Simulation summary

monoclinic Ta2PtS4Se2 [C2/m, #12] (at 3 gigapascals) was studied in r2SCAN+D3(BJ), where its cell length a equals 11.69 Å, its b equals 3.273 Å, its c equals 9.763 Å, its mass density equals 8.178 g/cc, its average nearest-neighbor distance ⟨dNN⟩ equals 2.412 Å and its minimum first-shell coordination distance d_min of Ta equals 2.463 Å. trigonal SiGeC2 [P3m1, #156] (at 8 gigapascals) was studied in HSE06, where its cell length a equals 3.109 Å, its c equals 20.38 Å, its mass density equals 4.855 g/cc, its average nearest-neighbor distance ⟨dNN⟩ equals 1.891 Å, its minimum first-shell coordination distance d_min of Si equals 1.863 Å and its longest Si–X distance (X = first-shell neighbor) equals 1.895 Å. rhombohedral Lu2CCl2 [R-3m, #166] was studied in HSE06+D3, where its cell length a equals 3.604 Å, its c equals 27.63 Å, its mass density equals 6.937 g/cc, its average nearest-neighbor distance ⟨dNN⟩ equals 2.551 Å, its minimum first-shell coordination distance d_min of Cl equals 2.703 Å and its longest Cl–X distance (X = first-shell neighbor) equals 2.703 Å. Experiment gives it a = 3.602, c = 27.16 Å (3-layer polytype, X-ray diffraction). Within r²SCAN, monoclinic Pb5Se3Te2 [C2/m, #12] (at 1.5 gigapascals) is found to have a cell length a of 14.68 Å, a b of 4.429 Å, a c of 10.81 Å, a mass density of 8.291 g/cc, an average nearest-neighbor distance ⟨dNN⟩ of 3.090 Å and an average nearest-neighbor distance at the 6-coordinate Pb site of 3.131 Å. Within HSE06, monoclinic Al8C2S7O [Cm, #8] (+1.5% isotropic strain within the (010) plane) is found to have a cell length a of 10.12 Å, a b of 6.620 Å, a c of 10.23 Å, a mass density of 2.333 g/cc, an average nearest-neighbor distance ⟨dNN⟩ of 2.064 Å and a minimum first-shell coordination distance d_min of S of 2.232 Å. triclinic C9H5F3MoO3 [P1, #1] was studied in r2SCAN+D3(BJ) (remark: doubtful: two programs disagree under rVV10), where its cell length a equals 6.358 Å. Measurements on it find a = 6.453, b = 6.544, c = 6.785 Å (single crystal, 123 K, single-crystal X-ray diffraction, on the paper's own axes). Within r²SCAN, rhombohedral SnZrNi2O6 [R3, #146] (ferromagnetic) is found to have a cell length a of 5.224 Å, a c of 14.19 Å, a mass density of 6.289 g/cc and an average nearest-neighbor distance ⟨dNN⟩ of 2.039 Å. Within PBEsol, orthorhombic RuPbO3 [Pnma, #62] (at 6 gigapascals) (remark: doubtful: the cells may differ in a second way, such as a distortion that only some of them made, so their differences needn't come from the stated change) is found to have a cell length a of 5.467 Å, a b of 7.713 Å, a c of 5.549 Å, a minimum first-shell coordination distance d_min of Pb of 2.409 Å and a longest Pb–X distance (X = first-shell neighbor) of 2.618 Å. cubic TaTiBa2O6 [Fm-3m, #225] (at 1.5 gigapascals) was studied in r²SCAN, where its cell length a equals 8.086 Å, its mass density equals 7.532 g/cc, its average nearest-neighbor distance ⟨dNN⟩ equals 2.186 Å, its minimum first-shell coordination distance d_min of Ti equals 2.026 Å, its longest Ti–X distance (X = first-shell neighbor) equals 2.026 Å and its volume strain εV equals -0.818 %. monoclinic Al2Cd2SiGeO8F2 [C2, #5] (uniaxially strained by -1.6% along [010]) was studied in HSE06, where its cell length a equals 6.479 Å, its b equals 8.461 Å, its c equals 7.081 Å, its mass density equals 5.181 g/cc, its average nearest-neighbor distance ⟨dNN⟩ equals 1.804 Å and its minimum first-shell coordination distance d_min of Al equals 1.839 Å. Within r²SCAN, monoclinic InScY6N8 [C2/m, #12] is found to have a cell length a of 22.24 Å, a b of 3.416 Å, a c of 5.927 Å, a mass density of 5.965 g/cc, an average nearest-neighbor distance ⟨dNN⟩ of 2.387 Å and an angle β between the conventional lattice vectors a and c of 95.35 deg. Within r²SCAN, tetragonal Cu2YO4 [I41/a, #88] is found to have a cell length a of 5.638 Å, a c of 9.570 Å, a mass density of 6.113 g/cc, an average nearest-neighbor distance ⟨dNN⟩ of 1.949 Å, a minimum first-shell coordination distance d_min of Cu of 1.878 Å and a longest Cu–X distance (X = first-shell neighbor) of 1.897 Å. Within r²SCAN, orthorhombic Pb2Sn2SeTe3 [Cmmm, #65] is found to have a cell length a of 9.022 Å, a b of 12.72 Å, a c of 4.511 Å, a mass density of 7.144 g/cc, an average nearest-neighbor distance ⟨dNN⟩ of 3.144 Å and a minimum first-shell coordination distance d_min of Sn of 3.129 Å. Within r²SCAN, Pb4SnSe2Te3 [R3m] is found to have a cell length a of 4.497 Å, a c of 55.03 Å, a mass density of 7.692 g/cc and an average nearest-neighbor distance ⟨dNN⟩ of 3.156 Å. Within r2SCAN+D3(BJ), monoclinic Sn3Zr2Se10 [C2/m, #12] (uniaxially strained by -1.6% along [010]) is found to have a cell length a of 14.13 Å, a b of 3.744 Å, a c of 14.74 Å, a mass density of 5.663 g/cc, an average nearest-neighbor distance ⟨dNN⟩ of 2.670 Å and a minimum first-shell coordination distance d_min of Zr of 2.645 Å. hexagonal Al6Ba5 [P-6m2, #187] was studied in r²SCAN, where its cell length a equals 6.052 Å, its c equals 11.32 Å, its mass density equals 3.923 g/cc and its average nearest-neighbor distance ⟨dNN⟩ equals 3.183 Å. orthorhombic Ge5Si4C [Imm2, #44] was studied in r²SCAN, where its cell length a equals 3.767 Å, its b equals 3.767 Å, its c equals 26.85 Å, its mass density equals 4.251 g/cc, its average nearest-neighbor distance ⟨dNN⟩ equals 2.289 Å and its minimum first-shell coordination distance d_min of Ge equals 2.354 Å. NbCo3 [I4/mmm] (at 6 GPa) was studied in PBEsol, where its cell length a equals 3.568 Å, its c equals 7.174 Å, its mass density equals 9.805 g/cc, its average nearest-neighbor distance ⟨dNN⟩ equals 2.523 Å, its minimum first-shell coordination distance d_min of Nb equals 2.523 Å and its longest Nb–X distance (X = first-shell neighbor) equals 2.530 Å. Within r²SCAN, monoclinic TiZrHf2Si4 [Pm, #6] (uniaxially strained by -4.5% along [100]) is found to have a cell length a of 4.966 Å, a b of 3.774 Å, a c of 6.926 Å, a mass density of 7.784 g/cc, an average nearest-neighbor distance ⟨dNN⟩ of 2.521 Å and a minimum first-shell coordination distance d_min of Zr of 2.636 Å. Within r²SCAN, titanite-type CaGe2O5 [C2/c] (at 12 GPa) is found to have a cell length a of 6.317 Å, a b of 8.656 Å, a c of 6.693 Å, a mass density of 5.184 g/cc, an average nearest-neighbor distance ⟨dNN⟩ of 1.815 Å and a minimum first-shell coordination distance d_min of Ca of 2.262 Å. Measurements on CaGe2O5 (phase not stated) at ambient pressure find a density of 4.86 g/cm³. monoclinic FeMn5 [Cm, #8] (+0.8% isotropic strain within the (100) plane) was studied in r²SCAN, where its cell length a equals 8.924 Å, its b equals 2.469 Å, its c equals 5.859 Å, its mass density equals 8.796 g/cc, its average nearest-neighbor distance ⟨dNN⟩ equals 2.398 Å and its minimum first-shell coordination distance d_min of Mn equals 2.377 Å. Within HSE06+D3, C10H10O4Te2 [P-1] (at 1.5 GPa) is found to have a cell length a of 5.425 Å, a b of 6.613 Å, a c of 8.116 Å, a mass density of 2.742 g/cc, an average nearest-neighbor distance ⟨dNN⟩ of 1.198 Å and a minimum first-shell coordination distance d_min of Te of 2.093 Å. monoclinic Sb7O5F11 [C2, #5] was studied in PBEsol, where its cell length a equals 13.91 Å, its b equals 5.449 Å, its c equals 8.986 Å, its mass density equals 5.631 g/cc, its average nearest-neighbor distance ⟨dNN⟩ equals 2.082 Å and its angle β between the conventional lattice vectors a and c equals 98.74 deg. Within r2SCAN+D3(BJ), trigonal ZrPt3TeSe7 [P3m1, #156] (uniaxially strained by -1.5% along [11-20]) is found to have a cell length a of 3.771 Å, a c of 22.38 Å, a mass density of 8.251 g/cc, an average nearest-neighbor distance ⟨dNN⟩ of 2.569 Å, a minimum first-shell coordination distance d_min of Se of 2.511 Å and a longest Se–X distance (X = first-shell neighbor) of 2.696 Å.